Compound & Symmetry & System & Theory & Result & observed \\
\hline
IrCu & P63/mmc, #194 & - & SevenNet-l3i5 (machine-learned potential) & elastic stiffness c44 45.56 GPa; Voigt-Reuss-Hill Poisson ratio ν_VRH 0.360; longitudinal wave velocity of the polycrystalline aggregate 4.639 km/s; polycrystalline transverse sound velocity 2.168 km/s; θD from elastic constants 304.1 K & - \\
TiCoNiAl & P4mm, #99 & - & PET-OMat-S (machine-learned potential) & elastic stiffness c44 83.12 GPa; Voigt-Reuss-Hill Poisson ratio ν_VRH 0.334; longitudinal wave velocity of the polycrystalline aggregate 6.096 km/s; polycrystalline transverse sound velocity 3.045 km/s; θD from elastic constants 435.4 K & - \\
w-indium nitride & - & - & PBE+SOC & elastic stiffness c44 41.67 GPa; Voigt-Reuss-Hill Poisson ratio ν_VRH 0.312; empirically estimated Vickers hardness 7.133 GPa; longitudinal wave velocity of the polycrystalline aggregate 5.156 km/s; polycrystalline transverse sound velocity 2.697 km/s; θD from elastic constants 353.1 K & Vickers hardness = 11.2 GPa, Debye temperature = 660 K (wurtzite, calorimetric, calorimetry); InN (P63mc): C44 = 55 GPa (film, grazing-incidence inelastic x-ray scattering) \\
Ru2Pd3Si10 & I4/mmm & - & PET-OMat-S (machine-learned potential) & elastic stiffness c44 11.33 GPa; Voigt-Reuss-Hill Poisson ratio ν_VRH 0.459; longitudinal wave velocity of the polycrystalline aggregate 5.247 km/s; polycrystalline transverse sound velocity 1.439 km/s; θD from elastic constants 194.8 K & - \\
Pb4SnSe5 & I4/mmm, #139 & - & GFN1-xTB (tight binding) & elastic stiffness c44 16.53 GPa; Voigt-Reuss-Hill Poisson ratio ν_VRH 0.294; longitudinal wave velocity of the polycrystalline aggregate 4.272 km/s; polycrystalline transverse sound velocity 2.308 km/s; θD from elastic constants 261.6 K & - \\
AgScF4 & R-3m & - & SevenNet-l3i5 (machine-learned potential) & elastic stiffness c44 8.71 GPa & - \\
MgCu2ZnO4 & P3m1, #156 & - & SevenNet-0 (machine-learned potential) & elastic stiffness c44 20.40 GPa; Voigt-Reuss-Hill Poisson ratio ν_VRH 0.406; longitudinal wave velocity of the polycrystalline aggregate 5.564 km/s; polycrystalline transverse sound velocity 2.215 km/s; θD from elastic constants 326.7 K & - \\
ZrSn3Se8 & R-3m & on the lattice of ZrSn3S8 & DFT-PBEsol & elastic stiffness c44 19.23 GPa & - \\